DFT (r2SCAN) run on NdNiGe (P4/nmm) finished: volume = 19.9 Å³/atom
DFT (r2SCAN) run on Ru: the Ru(0001) surface with 1 C, 1 Ru and 3 H added, structure 9cf69e finished: energy from the start = -0.13 eV
G₀W₀@r2SCAN run on LiInO2 (Pna21) finished: calculated band gap by G0W0 = 3.80 eV [expt.: LiInO2 (tetragonal, I41/amd): band gap = 4.0 eV (powder, UV-vis diffuse reflectance)]
DFT (r2SCAN) run on NaMg2Hf2C (P-3m1, #164) finished: calculated band gap = 0.00 eV
r2SCAN+rVV10 run on In2TeSe4 (I4/m, #87) finished: formation energy = -0.49 eV/atom
hybrid DFT (HSE06) run on CaTiCl6 (P312, #149) finished: calculated least direct gap = 3.48 eV
DFT (r2SCAN) run on PtInSi (R-3m, #166) finished: magnetic moment = 0.00 μB/atom
DFT (r2SCAN) run on BaMgGa2C6 (R3m, #160) finished: magnetic moment = 0.00 μB/atom
r2SCAN+rVV10 run on Pt5Au (P4/mmm) finished: volume = 15.4 Å³/atom
G₀W₀@r2SCAN run on Sr2SF2 (P-3m1, #164) finished: least direct gap by G0W0 from r2SCAN = 5.72 eV, excess of the least direct gap over the band gap by G0W0 from r2SCAN = 0.02 eV
PBEsol run on Si: the Si(001) surface with 2 B and 4 H added, structure a734d2 finished: energy from the start = -1.09 eV
hybrid DFT (HSE06) run on NbFeAs (Pnma, #62) finished: calculated band gap = 0.00 eV